tetragonal YbLu3Co8 [No. 115]
functional: DFT-PBEsol
cell length a: 4.929 Å
lattice constant c: 6.953 Å
mean interatomic distance between lutetium and its 16 nearest neighbouring atoms: 2.919 Å

Rb2CdThSe4 [P2/m]
functional: r2SCAN+D3(BJ)+SOC
average electron effective mass: 0.35 m_0

tetragonal HfRh2Zn [No. 139], lattice parameters set to TaRh2Zn values
functional: PET-OMat-S (machine-learned potential)
remark: without LO-TO splitting
highest optical phonon frequency at Γ: 197 cm⁻¹

orthorhombic TaNbGe [No. 69], -1% [001] uniaxial strain
functional: SevenNet-0 (machine-learned potential)
strain-induced change in total energy: 0.528 meV/atom
uniaxial tensile stress (negative in compression): -1.000 GPa

CoNi5 [P4/mmm], -0.8% uniaxial strain along [110]
functional: DFT (r2SCAN)
remark: without LO-TO splitting
highest optical phonon frequency at Γ: 296 cm⁻¹

Lu3O4Br [P4/mmm]
functional: r2SCAN+D3(BJ)-ATM
average electron effective mass: 0.37 m_0

ZrNbRuC [P63mc]
functional: DFT-PBEsol
C33: 405.6 GPa
C44: 59.32 GPa
Poisson's ratio (Voigt–Reuss–Hill average): 0.321
aggregate compressional wave velocity V_P: 6.289 km s⁻¹
transverse wave speed c_T in a polycrystalline solid: 3.231 km s⁻¹
Debye temperature Θ_D from the average sound velocity: 444.2 K

cubic Fr2AgAsCl6 [No. 225], (001)-plane biaxial strain: +2.4%, cell clamped out of plane
functional: DD-RSH-CAM
calculated E_gap: 3.13 eV

monoclinic SbScS2Te [No. 8]
functional: r2SCAN+D3(BJ)
atomic volume: 25.9 Å³/atom

triclinic ordered Ga2Te0.5Se2.5 [No. 1]
functional: PET-OMat-S (machine-learned potential)
transverse wave speed c_T in a polycrystalline solid: 1.963 km s⁻¹
Debye temperature Θ_D from the average sound velocity: 214.8 K

cubic Mg2ScCu [No. 216], lattice parameters set to Mg2ScPd values
functional: DFT-PBEsol
mean density of states in a window of roughly ±0.2 eV centred on E_F: 0.617 states/eV per atom
mean magnitude of the group velocity on the Fermi surface: 3.854 10⁵ m/s
polarization-averaged intraband plasma energy: 3.797 eV
bulk resistivity × MFP, directional mean: 15.92 10⁻¹⁶ Ω m²

thortveitite-type In2Ge2O7, +1% (001) biaxial strain
functional: DFT-PBEsol
atomic volume: 13.1 Å³/atom
experiment: unstrained In2Ge2O7 (C2/m): volume 12.73 Å³/atom (300 K, diffraction)

trigonal ordered In0.25Al0.75N [No. 156], +3% strain along [0001], no Poisson relaxation
functional: DFT (r2SCAN)
average nearest-neighbor distance: 1.938 Å
shortest N–X distance (X in the first shell): 1.896 Å
longest N–neighbour distance in the first coordination sphere: 2.088 Å

rhombohedral ordered Ga0.75Al0.25P [No. 160], -2.4% [0001] uniaxial strain
functional: DFT (r2SCAN)
strain-induced change in total energy: 6.565 meV/atom
uniaxial tensile stress (negative in compression): -4.197 GPa

Ti6PdAg [Pm-3]
functional: optPBE-vdW
formation energy from the elements: -0.16 eV atom⁻¹

tetragonal Tl2SnTe [No. 122]
functional: hybrid DFT (HSE06)
atomic volume: 39.1 Å³/atom

rhombohedral Sc2PbTiO6 [No. 146], +2.4% (0001) biaxial strain
functional: DFT-PBEsol
wavenumber of the lowest-lying optical phonon at the Brillouin zone centre (negative if imaginary): 71.24 cm⁻¹
relative permittivity ε_r (electronic contribution, averaged over directions): 6.212
orientationally averaged refractive index in the long-wavelength limit: 2.492
refractive index difference n_e − n_o: -0.116

tetragonal Mn2GeSe4 [No. 121]
functional: DFT (r2SCAN)
remark: doubtful: it relaxed to a cell whose proportions differ from the given one's by over 8%
wavenumber of the lowest-lying optical phonon at the Brillouin zone centre (negative if imaginary): 59.85 cm⁻¹

cubic PdZn2 [No. 225]
functional: r2SCAN+SOC
calculated E_gap: 0.00 eV

KLi2Bi [R-3m]
functional: r2SCAN0
calculated smallest direct gap: 1.561 eV

orthorhombic TaNb2Co2Mo [No. 65]
functional: DFT (r2SCAN)
mean density of states in a window of roughly ±0.2 eV centred on E_F: 0.866 states/eV per atom

BaPb2O3 [Imma]
functional: PBEsol+D3(BJ)
calculated E_gap: 1.48 eV

tetragonal Hf4CoSi [No. 97], lattice parameters set to Ta4CoSi values
functional: DFT (r2SCAN)
average nearest-neighbor distance: 2.580 Å
average Hf-site bond length (15 nearest neighbors): 2.996 Å

monoclinic ordered Sn0.5Ge0.25Si0.25 [No. 8]
functional: PET-MAD-S 1.6 (machine-learned potential)
formation energy from the elements: 0.33 eV atom⁻¹